Simulation summary

ε-iron monosilicide (001) (P213), 8.8 Å thick film | DFT-PBE (remark: doubtful) | work function 4.63 eV
YSc2In2N5 (Imm2), (010) surface, 9.2 Å film | DFT-PBE (remark: doubtful: it includes the strain energy of another functional's geometry) | γ_surf 0.91 J m-2
α-GeSe (Pnma), sheet, 1 layer | GLLB-SC | computed E_g 1.86 eV; vs expt.: GeSe (Pnma): band gap = 1.26 eV (nanostructure, 4 layers, diffuse reflectance)
β-Sn3N4 (P63/m), (0001) surface, 5.2 Å film | PBE+D3(BJ) | work function 5.49 eV
CaO, (001) film, about 14 Å thick | rSCAN | ionisation energy 4.33 eV
In2Ga2P3As (Cm) | DFT-PBEsol | mean atomic volume 23.2 Å³/atom
TaWS4 (Cm), nanosheet, 2L | PBE+D3(BJ) | cleavage energy E_cl 0.62 J m-2
CrGe2Se2S (Immm) | DFT-r2SCAN | mass per unit volume 5.299 g cm⁻³ | average distance from each atom to its closest neighbor 2.644 angstrom | a-axis length 3.832 angstrom | unit cell dimension b 5.485 angstrom | c 11.55 angstrom | mean nearest-neighbour (NN) distance of selenium for a coordination number of 6 2.748 angstrom